With HSE06@PBE, we obtain for a sheet of GaTe (+4% uniaxial strain in its plane, at right angles to a shortest lattice vector) a computed electronic band gap of 2.32 eV.
Calculations on Mg2AsCl (P3m1) with PBE+D3(BJ) (remark: doubtful) yield a hole eff. mass (directional harmonic avg.) of 0.306 mₑ.
Calculations on Mg2AgCd (Fm-3m) with SevenNet-0 (machine-learned potential) yield an E_form of -0.16 eV atom⁻¹.
In the lab, Pd (Fm-3m) shows a shear modulus of 48 GPa (polycrystal, 298 K), a Young's modulus of 121 GPa (isotropic mean value), a C11 of 234.1 GPa (0 K, adiabatic), a C12 of 176 GPa (cubic, single crystal), a C44 of 71.73 GPa (cubic, single crystal, 300 K) and a Poisson's ratio of 0.39 (296 K, annealed). Calculations on Pd (Fm3̄m) with GFN1-xTB (tight binding) yield a polycrystalline shear modulus in the Voigt-Reuss-Hill approximation of 8.47 GPa, a Hill-averaged Young's modulus of 24.95 GPa, a C11 of 151.0 GPa, a C12 of 148.4 GPa, a C44 of 22.55 GPa and a Poisson's ratio ν_H in the Hill approximation of 0.472.
Calculations on Mg₃Sb (Pm3̄m) with DFT-PBEsol yield a D(E) averaged from about 0.2 eV below to about 0.2 eV above E_F of 0.396 states/eV per atom, a polycrystalline shear modulus in the Voigt-Reuss-Hill approximation of 18.12 GPa, a Hill-averaged Young's modulus of 47.93 GPa, a C11 of 63.18 GPa, a C12 of 35.79 GPa and a C44 of 21.86 GPa.
With DFT-PBE, we obtain for GaSb-I (uniaxial [111] strain of +3%) a strain energy E_s of 6.668 meV/atom and a uniaxial stress (+ tensile, − compressive) of 2.494 GPa.
In experiments on unstrained Bi2Te2Se (ordered tetradymite, quintuple layers Te-Bi-Se-Bi-Te, R-3m), the highest zone-centre phonon is 154.6 cm⁻¹ (single crystal, 10 K, Raman scattering). Calculations on Bi₂Te₂Se (R3̄m) (-4.5% (0001) biaxial strain, out-of-plane dimension fixed) with PBE+D3(BJ) (remark: without LO-TO splitting) yield a highest phonon wavenumber at q = 0 (without LO–TO splitting) of 164 cm⁻¹.
In the lab, unstrained MgSiO3 (Pbcn) shows a volume of 10.75 Å³/atom (diffraction). With rigid-ion Morse (force field), we obtain for MgSiO₃ (Pbcn) (ε_biax = -1.2% in the (001) plane) a volume per atom of 10.8 Å³ per atom.
Calculations on SnGeSb₄Se₈ (Cm) (ε_biax = -3% in the (010) plane) with DFT-PBEsol yield a volume per atom of 25.4 Å³ per atom.
With DFT-r2SCAN, we obtain for RuRh (C2) (ε_biax = -0.5% in the (010) plane) a longest center-to-vertex distance in the Ru coordination polyhedron of 2.717 Å and a strain along the (010) plane normal of 0.349 %.
With DFT-PBEsol, we obtain for La₂YAlO₆ (P3m1) a hole eff. mass (directional harmonic avg.) of 3.944 mₑ.
Calculations on D023 HfAl3 (I4/mmm) (+2.25% biaxial strain in the (100) plane) with PET-MAD-S 1.6 (machine-learned potential) yield a volume per atom of 17.4 Å³ per atom.
With SevenNet-l3i5+D3(BJ) (machine-learned potential), we obtain for Pb2ScVO6 (Amm2) a polycrystalline shear modulus in the Voigt-Reuss-Hill approximation of 27.88 GPa, a Hill-averaged Young's modulus of 75.37 GPa, a Poisson's ratio ν_H in the Hill approximation of 0.352, a longitudinal sound speed in the polycrystalline material of 4.058 km/s, a transverse sound velocity v_t of the polycrystalline aggregate of 1.940 km/s and a θ_D from elastic constants of 272.2 K.
Calculations on WMoSe₂Te₂ (P3m1) with DFT-r2SCAN yield an electron band mass of 0.47 mₑ.
With DFT (LDA), we obtain for Fe₂IrPd (P4/mmm) (remark: not the ground state) a D(E) averaged from about 0.2 eV below to about 0.2 eV above E_F of 1.155 states/eV per atom, a Fermi-surface average of v_F of 2.992 10⁵ m/s, a DOS spin polarization near E_F of 4.02 % and a largest local magnetic moment (spin contribution) of 2.650 Bohr magnetons.
Calculations on Ga₄P₃N (P4̄3m) with SevenNet-l3i5 (machine-learned potential) yield a K_0 of 86 GPa.
With DFT (LDA), we obtain for RuCo₃Ag₂ (Pmmm) (lattice fixed to that of RuCo₃Ni₂) a D(E) averaged from about 0.2 eV below to about 0.2 eV above E_F of 1.122 states/eV per atom, a DOS spin polarization near E_F of -29.91 % and a largest local magnetic moment (spin contribution) of 1.468 Bohr magnetons.
Calculations on Th₂SbPTe₂ (P4̄m2) with LAK (remark: doubtful: it includes the strain energy of another functional's geometry) yield an E_form of -1.12 eV atom⁻¹.
Calculations on SrGa₂ (P6/mmm) with DFT-PBEsol yield a volume per atom of 25.3 Å³ per atom.
With MACE-MPA-0 (machine-learned potential), we obtain for HgCdSTe (R3m) an E_form of -0.34 eV atom⁻¹.
Calculations on GdFe₄Sb₁₂ (Im3̄) with PBE+U yield a lattice parameter a of 9.172 Å.
Calculations on GeZrO₄ (P2₁/m) (uniaxial [010] strain of -2%) with DFT-PBEsol yield an electron band mass of 1.24 mₑ.
With PET-OMAD-S (machine-learned potential), we obtain for HfZrNbN₃ (P3̄m1) (uniaxial [112̄0] strain of -2%) a strain energy E_s of 4.175 meV/atom and a uniaxial stress (+ tensile, − compressive) of -6.028 GPa.
With DFT-PBE, we obtain for In₅BN₆ (Pmm2) a lowest zone-centre optic mode frequency (negative when imaginary) of -506.7 cm⁻¹.